zinc-blende GaN in F-43m by HSE06@PBE => theoretical smallest direct gap 2.738 eV [lab value: band gap = 3.3 eV (zincblende, 0 K, direct)]
wurtzite SiGe, under an applied pressure of 4 GPa by GGA-PBE => theoretical smallest direct gap 0.674 eV
orthorhombic GeSiO4 in Pmn2_1, shear strain of +1.5% between the [001] and [100] directions by HSE06@PBE => theoretical smallest direct gap 4.873 eV
GaBAsP in R3m, +1.5% uniaxial strain along [1-100] by r²SCAN => theoretical smallest direct gap 1.314 eV
ZrGe2SiO8 in Cmmm, +0.8% biaxial strain in the (001) plane by GGA-PBEsol => theoretical smallest direct gap 2.104 eV
orthorhombic WMoO6 in Pmm2, under an applied pressure of 20 GPa by PBE0@PBE => theoretical smallest direct gap 2.730 eV
Pb2HfTiO6 in I4/m by r²SCAN0 => theoretical smallest direct gap 4.810 eV
trigonal GeSi3 in P3m1, (10-10) plane strained biaxially by +1% by PBEsol0 => theoretical smallest direct gap 2.105 eV
monoclinic Ga3AlP4 in Cm, biaxially strained by +2% in the (010) plane, cell otherwise fixed by HSE06@PBE => theoretical smallest direct gap 2.364 eV
V2O5 in C2/m, on the lattice of Ta2O5 by PBE0 => theoretical smallest direct gap 2.675 eV [lab value: unstrained V2O5 (Pmmn): smallest direct gap = 2.3 eV (powder, diffuse reflectance)]
monoclinic WMoSi4 in P2, (100) plane strained biaxially by +1% by PBE0 (remark: doubtful: the step to a band edge, which was taken from another method's bands, may not hold here) => theoretical smallest direct gap 1.723 eV
hexagonal MoSn2 in P6_222 by GGA-PBE => theoretical smallest direct gap 0.278 eV